Calculated properties

Formula	Symmetry	Functional	Cell volume per atom [Å³/atom]	lab value
monoclinic Li3YI6	C2/m, no. 12	HSE06+D3	30.6	-
monoclinic BaCrSeS	P21/m, no. 11	PBE	27.0	-
A15 Mo3Be	-	PBE	14.2	-
monoclinic Ni9O8F2	C2/m, no. 12	r2SCAN+U	9.8	-
trigonal CaMg2FeH8	P-3m1, no. 164	r²SCAN	8.7	-
hexagonal Ti3N4	P63/m, no. 176	PBE	14.0	-
hexagonal ZrTe	P63/mmc, no. 194	r²SCAN	24.2	ZrTe (P-6m2): volume 23.63 Å³/atom (diffraction)
NaCr2O4	P21/m	r2SCAN+rVV10	11.4	-
trigonal FeO	P321, no. 150	r2SCAN+U	10.2	FeO (R-3m): volume 10.07 Å³/atom (8 K, diffraction)
cubic MgO2	Pa-3, no. 205	HSEsol	9.2	-
tetragonal Ba2OTe	P4/nmm, no. 129	r2SCAN+rVV10	31.7	volume 31.49 Å³/atom (200 K, diffraction)
monoclinic NaZnAlN2	P21/m, no. 11	r2SCANh	11.9	-
Na3LaBi2	P-3m1	r²SCAN	29.8	-
triclinic BaPbSiO3(SeO3)	P1, no. 1	r²SCAN	16.6	-
trigonal Y2CI2	P-3m1, no. 164	PBE	30.5	-
rhombohedral Pd2PbSn3	R3m, no. 160	r²SCAN	23.5	-
monoclinic Y8Rh3Si9	Pm, no. 6	r²SCAN	19.7	-
hexagonal SrPb2F6	P-62m, no. 189	HSE06	15.4	-
monoclinic Rb2CuMnCl6	C2/m, no. 12	r2SCAN+U+rVV10	25.4	-
orthorhombic AlSeI	Pmn21, no. 31	r²SCAN	33.3	-
monoclinic LiAuF4	P21/c, no. 14	r²SCAN	13.8	LiAuF4 (C2/c): volume 12.22 Å³/atom (diffraction)
tetragonal Li2LaScO4	I-4m2, no. 119	r²SCAN	13.0	-
orthorhombic K2ZnSi	Cmcm, no. 63	r²SCAN	30.5	-
trigonal Bi2Ge2PoTe4	P3m1, no. 156	r2SCAN+D4	32.2	-